Simulation summary

r²SCAN predicts that neutral V_Se in AgGa2Se4 (space group P-42m, no. 111) (28-atom supercell, referenced to the pure elements) has a formation energy of 1.2 eV.

r2SCAN+D3(BJ)+SOC predicts that neutral V_Pt in Y4PtAu3 (space group Pmm2, no. 25) (32-atom supercell) has a density of states within about 0.4 eV of the Fermi level of 0.643 states/eV per atom.

GGA-PBEsol predicts that the (001) surface plane of Tl2HgSiTe4 (space group I-42m, no. 121) (10.5-Å-thick slab) has a surface energy of 0.5 J/m2.

r²SCAN predicts that Ba substituting for Rb in Cs4RbCuO2Se (space group P4/mmm) (1 in 4) has a net spin moment of the cell of 0.992 μB and a largest spin moment on one atom of 0.012 μB.

PET-OMat-S (machine-learned potential) predicts that I_Se (site 3 of 5) in Mo3VSe7Te (space group Cm, no. 8) (sublattice concentration 1/28) (remark: doubtful: it includes the strain energy of another functional's geometry) has a substitution energy of 0.9 eV.

r²SCAN predicts that the (110) surface of Mn2FeGe (space group F-43m) (6.0 Å film) (remark: doubtful) has a work function of 4.1 eV.

r2SCAN+D3(BJ) predicts that Mg2Cd3S3Te2 (space group R3m, no. 160) has a mean electron effective mass of 0.19 m_e.

r²SCAN predicts that Au3CuIn (space group Pmmn) has a volume of 18 Å³/atom.

HSE predicts that neutral V_N (next to 2 Al and 4 Sc) in ordered Sc0.8Al0.2N (space group I4/m, no. 87) (30-atom supercell) has a calculated widest gap near the Fermi level of 0.644 eV and a calculated gap between filled and empty levels of 0.000 eV.

PET-OMat-S (machine-learned potential) gives the (010) surface of MoBiO4 (space group Pnc2) (8.1 Å film) a surface energy of 0.1 J/m2.

r²SCAN predicts that Sb_Te (site 2 of 3) in a sheet of Hf2TaS3Te3 (sublattice concentration 1/9) has a density of states within about 0.4 eV of the Fermi level of 0.358 states/eV per atom.

HISS gives a (100) film of SrMgPd (film thickness ~8 Å) a density of states within about 0.2 eV of the Fermi level of 0.367 states/eV per atom.

LDA gives Cl_S (site 2 of 2) in Y4AgSeS2 (space group P2/m, no. 10) (sublattice concentration 1/8) (remark: doubtful: it includes the strain energy of another functional's geometry) a substitution energy of 1.7 eV.

GGA-PBEsol gives a neutral Rh vacancy in MgRh2Si (space group Fm-3m) (32-atom cell) a density of states within about 0.4 eV of the Fermi level of 0.315 states/eV per atom.

GGA-PBEsol gives neutral V_Ge (site 1 of 2) in TiGe3O8 (space group P2/m, no. 10) (48-atom supercell) (remark: doubtful: the moment doesn't fit the electron count, so bands are partly filled on this k-mesh) a net spin moment of the cell of 2.333 μB and a largest spin moment on one atom of 0.433 μB.

r2SCAN+SOC predicts that purple plague (AuAl2) (space group Fm-3m) has a volume of 18 Å³/atom. Experimentally, it has a volume of 18.00 Å³/atom (diffraction).

SOGGA predicts that the (11-20) surface plane of AgCuZn2 (space group R-3m, no. 166) (8.2-Å-thick slab) (remark: doubtful: it includes the strain energy of another functional's geometry) has a surface energy of 1.3 J/m2.

PBEsol+D3(BJ) gives Sb_Te (site 4 of 4) in Hg3Zn5S4Te4 (space group Pm, no. 6) (sublattice concentration 1/8) a calculated gap between filled and empty levels of 0.000 eV.

HSE predicts that RbInBiH (space group P3m1, no. 156) has a volume of 32 Å³/atom.

r²SCAN gives Ge_Al (14-fold site) in V2Al3 (space group C2/m, no. 12) (Ge doping level: 11.1%) a lattice constant a of 9.066 Å, a lattice constant b of 3.410 Å, a lattice constant c of 6.370 Å, a mean distance from the doped site to its 14 nearest neighbours of 2.854 Å and a change in volume per atom of -0.550 %.

HSE gives S_Se (site 1 of 3) in a sheet of ordered WSe1.5Te0.5 (S doping level: 8.33%) (remark: doubtful) an electron affinity of 5.2 eV.

GGA-PBEsol gives the (100) surface plane of In4SbTe3 (space group I4/mmm, no. 139) (15.3-Å-thick slab) (remark: doubtful) a density of states within about 0.2 eV of the Fermi level of 0.399 states/eV per atom.

BLYP predicts that W_Ge in Ge2N2O (space group Cm, no. 8) (sublattice concentration 1/12) (remark: doubtful: it includes the strain energy of another functional's geometry) has a substitution energy of 0.2 eV.

TM predicts that Zn_Al (next to 6 Cu) in TiCu7Al5 (space group C2, no. 5) (sublattice concentration 1/10) has a density of states within about 0.4 eV of the Fermi level of 0.381 states/eV per atom.